Calculated properties

Within SCAN0, ordered Mg0.25Zn0.75O in Pmmm is found to have a calculated lowest direct band-gap energy E_dir of 4.375 eV. When Mg0.25Zn0.75O (alloy, wurtzite, P63mc) is measured, the band gap is 3.8 eV (film, 300 K, optical absorption).
Within PBEsol, NO2ScZn2 in Cmc21 is found to have a calculated lowest direct band-gap energy E_dir of 2.236 eV.